Computed values

Within GGA-PBEsol, neutral antisite In on the Y sublattice (site 1 of 2) in Y2Sc3InN6 [Cm] (24-atom host supercell, chemical potentials taken from the elemental phases) is found to have a ΔE_f of 4.07 eV.
A neutral native Co interstitial in WCoSi4 [P4/mmm] (24-site supercell) was studied in GGA-PBEsol, where its largest displacement of a host atom equals 0.191 Å.
In2AlGaO6 [R3] was studied in DFT-LDA, where its CBM effective mass equals 0.23 m0.
Within GGA-PBE, YSc3InN5 [Cm] is found to have a calculated largest energy gap near the Fermi level of 0.686 eV and a calculated HOMO-LUMO energy gap ΔE_HL of 0.686 eV.
the (100) Cs4PF surface [Pmn21] (8.5 Å thick film) was studied in WC (remark: doubtful), where its DOS near E_F (about ±0.2 eV) equals 0.285 states/eV per atom.
Within revTPSS, the (010) Al3As2Sb surface [Imm2] (12.4 Å thick film) is found to have an IP of 4.91 eV.
the (010) AlIn5As6 surface [Cm] (6.4 Å thick film) was studied in GGA-PBEsol, where its mean nearest-neighbour distance equals 2.570 Å, its film thickness measured between the outermost atomic centers equals 4.862 Å and its shortest nearest-neighbor distance equals 2.495 Å.
face-centered cubic indium was studied in r2SCAN+D4, where its atomic volume equals 25.8 Å3/atom. As measured, In (I4/mmm) has a volume of 26.02 Å³/atom (diffraction).
The (0001) surface of α-Zr [P63/mmc] (7.8 Å film) was studied in PET-OMat-S (machine-learned potential), where its E_surf equals 1.90 J m-2. In experiments on Zr (α (hcp), P63/mmc), the mean surface energy is 1.9 J/m².
Within PET-OMat-S (machine-learned potential), Sn substituting for P (site 1 of 2) in Ga2AlN2P [Cm] (1 in 6) is found to have a substitution energy of 2.90 eV.
Within PBE0@PBE, the (11-20) zinc silicon nitride surface [R3m] (9.3 Å thick film) is found to have a calculated E_g of 3.19 eV.
Within rev-vdW-DF2, a neutral vacancy (site 1 of 2) in R8 germanium (32-atom host supercell, chemical potentials taken from the elemental phases) (remark: doubtful: it includes the strain energy of another functional's geometry) is found to have a ΔE_f of 1.16 eV.
Pt replacing Ni in D019 ZrNi3 (1-in-18 replacement) was studied in r²SCAN, where its DOS near E_F (about ±0.4 eV) equals 0.342 states/eV per atom.
VMoC2 [R-3m] was studied in GGA-PBEsol, where its DOS near E_F (about ±0.2 eV) equals 0.543 states/eV per atom and its mean Fermi speed equals 5.295 10⁵ m/s.
Within PW91, a neutral vacant Pb site (site 2 of 3) in Pb5S4Te [C2/m] (30-site supercell) (remark: doubtful) is found to have a total spin magnetic moment of the cell of 0.436 μB and a maximum spin magnetic moment on a single atom of 0.041 μB.
AlB2-type yttrium diboride was studied in r²SCAN, where its a-axis lattice constant equals 3.300 Å, its c-axis length equals 3.863 Å, its density ρ equals 5.037 g/cm³, its mean nearest-neighbour distance equals 2.175 Å and its avg. distance from Y to its 12 NNs equals 2.713 Å. Experimentally, it has a = 3.298, c = 3.843 Å (hexagonal) and a density of 5.07 g/cm³ (AlB2 type, X-ray density).
SnSSe [P-3m1] was studied in DFT-LDA, where its atomic volume equals 23.2 Å3/atom.
An isolated sheet of NbWS2TeSe was studied in MACE-MPA-0 (machine-learned potential), where its formation energy per atom equals -0.71 eV per atom.
Within r²SCAN, CdMgMoWO8 [P2] is found to have a calculated E_g of 3.00 eV.
Within PBE0, a neutral F vacancy in perovskite KMgF3 [Pm-3m] (40-atom cell) is found to have a calculated largest energy gap near the Fermi level of 6.421 eV, a calculated HOMO-LUMO energy gap ΔE_HL of 2.704 eV, a total spin magnetic moment of the cell of 1 μB and a maximum spin magnetic moment on a single atom of 0.020 μB.
the (0001) Mg3Au surface [P63/mmc] (12.7 Å thick film) was studied in GGA-PBE (remark: doubtful: it includes the strain energy of another functional's geometry), where its E_surf equals 0.86 J m-2.
A sheet of GaS [R-3m] (1 layer) was studied in PBE+D3, where its electron affinity equals 3.36 eV.
the (110) B2 MnV surface (12.1 Å thick film) was studied in GGA-PBEsol (remark: doubtful), where its vacuum work function equals 4.84 eV.
Within PBEsol+D3(BJ), monoclinic GaAlO3 (remark: doubtful: it includes the strain energy of another functional's geometry) is found to have a formation energy per atom of -2.49 eV per atom.
A neutral Ge-on-Se antisite (site 1 of 4) in Hg4SnGeSe8 [C2] (28-atom cell, from the pure elements) was studied in GGA-PBEsol (remark: doubtful: it includes the strain energy of another functional's geometry), where its ΔE_f equals 1.34 eV.
Al substituting for Ga in Sc2GaN3 [P-3m1] (1 in 4) was studied in DFT-LDA, where its calculated largest energy gap near the Fermi level equals 0.582 eV and its calculated HOMO-LUMO energy gap ΔE_HL equals 0.582 eV.
Within WC, the (0001) rhodium(III) oxide surface [R-3c] (9.3 Å thick film) is found to have an electron affinity of 4.58 eV.
the (11-20) ZrMoP2 surface [P-6m2] (6.6 Å thick film) was studied in GGA-PBE (remark: doubtful: it includes the strain energy of another functional's geometry), where its E_surf equals 2.08 J m-2.
Within PBE+D3(BJ), an isolated sheet of W2Se3S [Cm] (1L) (remark: doubtful) is found to have an IP of 5.03 eV.
Within GGA-PBEsol, the (11-20) Sn2GeSTe2 surface [P3m1] (4.2 Å thick film) is found to have a mean nearest-neighbour distance of 2.680 Å, a film thickness measured between the outermost atomic centers of 2.171 Å and a shortest nearest-neighbor distance of 2.395 Å.
The (10-10) surface of TiPdGe [P-62m] (9.5 Å film) was studied in GGA-PBEsol, where its mean nearest-neighbour distance equals 2.534 Å, its film thickness measured between the outermost atomic centers equals 8.155 Å and its shortest nearest-neighbor distance equals 2.417 Å.
Within DFT-LDA, the (100) ε-Cu3Sn surface [Pmmn] (6.4 Å thick film) (remark: doubtful: it includes the strain energy of another functional's geometry) is found to have an E_surf of 1.54 J m-2.